Computed values

Ca₃Al₂TiSi₃O₁₃F₂ (Cc) (ion: Mn2+) was studied in a hybrid's calculation of manganese's light (HSE06 ΔSCF on r²SCAN+U's structure, scaled to measurement), where its energy of Mn²⁺'s emission equals 1.94 eV.